DFT-LDA predicts that a (11-20)-oriented surface of trigonal ordered Cd0.5Zn0.5Se (space group P3m1, trigonal) (6.3 Å thick) has an electron affinity χ of 3.98 eV.

Experimentally, GaAs (F-43m) has an ionisation energy of 5.5 eV (photoemission threshold). GGA-PBEsol predicts that a (10-10)-oriented surface of wurtzite GaAs (13.8 Å thick) has an ionization potential (IP) of 4.90 eV.

optB88-vdW predicts that monoclinic Ca2Ti2MnO8 (space group C2/m, monoclinic) has a net spin moment of 0.23 μB per atom.

GGA-PBEsol gives vanadium incorporated on the tantalum sublattice in orthorhombic TaMoCo3Ni3 (space group Amm2, orthorhombic) (1 of 4 replaced) a near-Fermi-level density of states (DOS, window half-width ≈ 0.4 eV) of 0.811 states/eV per atom.

SCAN predicts that gold incorporated on the rhodium sublattice (Au_Rh) in cubic Li2RhGa (space group F-43m, cubic) (1 of 8 replaced) (remark: doubtful: it includes the strain energy of another functional's geometry) has a substitution energy E_sub of -0.34 eV.

GGA-PBEsol predicts that orthorhombic InGa3N2As2 (space group Fmm2, orthorhombic) has an In–neighbour distance averaged over the 2 closest atoms of 2.271 Å.

GGA-PBEsol predicts that a (110)-oriented surface of tetragonal SrCaSbI (space group P4/mmm, tetragonal) (6.6 Å thick) has an ionization potential (IP) of 3.93 eV.

WC gives a (110)-oriented surface of tetragonal WMoN (space group I4_1md, tetragonal) (4.5 Å thick) a near-Fermi-level density of states (DOS, window half-width ≈ 0.2 eV) of 0.974 states/eV per atom.

Experiment gives In (I4/mmm) a mean surface energy of 0.6 J/m². SevenNet-0 (machine-learned potential) gives a (110)-oriented surface of cubic In (space group Im-3m, cubic) (16.2 Å thick) a surface energy of 0.22 J m⁻².

GGA-PBE gives a (001)-oriented surface of tetragonal gamma-LiAlO2 (6.3 Å thick) an ionization potential (IP) of 6.34 eV.

r²SCAN predicts that a (001) film of NiSi (film thickness ~14 Å) has a vacuum work function of 4.49 eV.

LAK predicts that the neutral strontium self-interstitial (Sr_i) in tetragonal SrPd2Ge2 (space group I4/mmm, tetragonal) (25-atom supercell) has a near-Fermi-level density of states (DOS, window half-width ≈ 0.4 eV) of 0.389 states/eV per atom.

PET-MAD-S 1.6 (machine-learned potential) predicts that tetragonal HfZr2Ti2N5 (space group I4/mmm, tetragonal) has a G_Hill of 137.0 GPa, a Hill-averaged Young's modulus of 341.5 GPa, an elastic constant C11 of 405.6 GPa, an elastic constant C12 of 191.8 GPa, an elastic constant C13 of 92.07 GPa and an elastic constant C33 of 459.8 GPa.

MACE-MPA-0+D3(BJ) (machine-learned potential) predicts that arsenic incorporated on the silicon sublattice (As_Si) in cubic SrSi2 (space group P4_132, cubic) (1 of 16 replaced) has a substitution energy E_sub of -0.21 eV.

GGA-PBE gives the (100) surface of GaAlP2 (space group P-4m2) (13.6 Å film) an electron affinity χ of 4.46 eV.

In experiments on bulk SnO2 (rutile, P42/mnm), the band gap is 3.8 eV (powder, UV-vis-NIR diffuse reflectance). HSE06@PBE predicts that the (0001) surface of SnO2 (space group P3221) (10.4 Å film) has a computed E_g (direct) of 3.344 eV.

GGA-PBEsol predicts that a (001)-oriented surface of monoclinic ScLuO3 (space group C2/m, monoclinic) (11.7 Å thick) has a computed E_g (direct) of 3.817 eV.

DFT-LDA gives neutral interstitial lithium (Li_i) in hexagonal GaN (space group P6_3mc, hexagonal) (36-atom supercell at +4.5% equibiaxial strain parallel to (0001), N-rich growth conditions) (remark: doubtful: it includes the strain energy of another functional's geometry) a formation energy of 0.97 eV.

r2SCAN+rVV10 gives trigonal HfZr2N3 (space group P-3m1, trigonal) (remark: doubtful: it includes the strain energy of another functional's geometry) a formation energy from the elements of -2.08 eV/atom.

GGA-PBE gives a (11-20)-oriented surface of rhombohedral ordered Mg0.5Zn0.5O (space group R-3m, rhombohedral) (7.5 Å thick) an electron affinity χ of 3.96 eV.

MACE-MPA-0+D3(BJ) (machine-learned potential) gives monoclinic NaGeI3 (space group P2_1/m, monoclinic) a formation energy from the elements of -0.96 eV/atom.

BLYP gives Cd substituting for Al (next to 2 As and 2 P) in Al3P2As (space group Imm2) (1 in 15) a computed largest E_g near the Fermi energy of 1.532 eV and a computed highest occupied to lowest unoccupied eigenvalue gap of 0.000 eV.

vdW-DF-C09 gives a (11-20)-oriented surface of trigonal MgGeN2 (space group P3m1, trigonal) (12.8 Å thick) an electron affinity χ of 3.88 eV.

GGA-PBE gives a (001) film of NbB (film thickness ~8 Å) a cell parameter a of 3.303 Å, a lattice constant b of 8.756 Å, a ⟨d_NN⟩ of 2.065 Å and a thickness d from the bottommost to the topmost atom of 6.200 Å.